Benchmark for SrVO2H (P4/mmm)

Lattice constant c. Calculations give 3.651 Å with DFT (r2SCAN) and 3.666 Å with hybrid DFT (HSE06). In the lab it is 3.657 Å and 3.667 Å (powder).

Lattice constant a. Calculations give 3.946 Å with DFT (r2SCAN) and 3.935 Å with hybrid DFT (HSE06). In the lab it is 3.933 Å (powder) and 3.929 Å.

Néel temperature. Calculations give 463 K with r²SCAN linear response, Monte Carlo, 427 K with r²SCAN fit to orders, Monte Carlo and 428 K with DFT (r2SCAN). Experiment gives 378 K.